Calculated properties

ordered Mg₀.₅Cd₀.₅SiAsP (space group No. 5), 1/1 SL by DFT-LDA -> hole conductivity effective mass (directional harmonic mean) 0.268 m_e
SnCsIClBr (space group No. 47), 1/1 SL by DFT (PBEsol) (remark: doubtful: the gap is so narrow that the bands may be inverted) -> hole conductivity effective mass (directional harmonic mean) 0.043 m_e
SnS2, sheet, two layers, turned 180°, S over Sn by PBE+D3(BJ) -> EA 5.34 eV
wurtzite AlN (space group No. 186) by RPBE -> volume per atom 10.9 A^3/atom [measured: volume = 10.43 Å³/atom (diffraction)]
SnAgPd₂ (space group No. 225) by DFT (PBEsol) -> density of states within about 0.4 eV of the Fermi energy 0.387 states/eV per atom
RbKNb2O6 (space group P4mm), 1 + 1 superlattice by SCAN (remark: doubtful: it includes the strain energy of another functional's geometry) -> formation energy -2.79 eV atom⁻¹
GaTi₂C MAX phase (space group No. 194) by PET-OMAD-S (machine-learned potential) -> volume per atom 13.3 A^3/atom
YScIn2N4 (space group Cm) by DFT (PBEsol) (remark: doubtful: it includes the strain energy of another functional's geometry) -> formation energy -1.08 eV atom⁻¹
ordered Ta₀.₅Nb₁.₅CN (space group No. 25), 1/1 SL by MACE-MPA-0 (machine-learned potential) -> formation energy -0.78 eV atom⁻¹
InYCl₂, 2D form, double layer, interlayer rotation 180°, Cl–Cl eclipsed across the interface by DFT-LDA -> density of states within about 0.2 eV of the Fermi energy 0.977 states/eV per atom, interlayer binding energy E_b of the two sheets 0.113 J/m^2
GaScS₃, 2D form, bilayer, parallel stacking, S above subsurface S by DFT-LDA (remark: doubtful: the k-mesh, or the interpolation on it, may be too coarse) -> workfunction 3.95 eV
CoCaO₂ (space group No. 123) by DFT (PBE) -> calculated energy gap 0.00 eV
Sb₂SeTe₂, 2D form, parallel-stacked bilayer, Te on top of Te by HSE06@PBE (remark: doubtful) -> valence band maximum below the vacuum level 5.33 eV
ordered Al₀.₅Ga₀.₅As₀.₅P₀.₅ (space group No. 25), 2/2 SL by DFT (PBE) -> volume per atom 22.2 A^3/atom
ordered PbS₀.₅Se₀.₅ (space group No. 129) by DFT (PBEsol) -> volume per atom 27.1 A^3/atom
Zr2TaNbC2N2 (space group Pc), 2 + 2 superlattice by r2SCAN meta-GGA (remark: doubtful: it includes the strain energy of another functional's geometry) -> formation energy -1.25 eV atom⁻¹
ordered Mg₀.₂₅Cd₀.₂₅Zn₀.₅O (space group No. 123), 2/2 SL by DFT-LDA -> volume per atom 10.3 A^3/atom
ordered Hf₀.₅Zr₀.₅Ta₀.₅Nb₀.₅Se₄ (space group No. 10), 1/1 SL by r2SCAN meta-GGA -> density of states within about 0.4 eV of the Fermi energy 0.412 states/eV per atom
ordered MgS₀.₅Se₀.₂₅Te₀.₂₅ (space group No. 6) by PET-MAD-S 1.6 (machine-learned potential) -> θ_D from elastic constants 271.5 K
ordered In₀.₅Al₀.₅Sb₀.₅As₀.₅ (space group No. 156), 3/3 SL by r2SCAN meta-GGA -> volumetric mass density 4.875 g/cm3, average nearest-neighbour interatomic distance 2.614 Å, unit-cell edge length a 4.315 Å, unit-cell edge length c 21.45 Å, average distance between As and its 4 nearest neighbours 2.604 Å, average distance between Sb and its 4 nearest neighbours 2.716 Å
ordered GaTe₀.₅Se₀.₅, 2D form, bilayer, parallel stacking, Te above a hollow site by r2SCAN+D3(BJ) -> unit-cell edge length a 3.917 Å, average nearest-neighbour interatomic distance 2.496 Å, vertical distance between the top and bottom atoms 13.10 Å, spacing d between monolayer centers in the bilayer 8.254 Å
CrFeTe2 (space group Pmma), 1 + 1 superlattice by DFT (PBEsol) (remark: not the ground state) -> calculated energy gap 0.00 eV
Nb₂ScLaO₈ (space group No. 82) by DFT (PBEsol) -> volume per atom 12.2 A^3/atom
InNiCuSb (space group No. 6), 1/1 SL by DFT (PBEsol) -> calculated energy gap 0.00 eV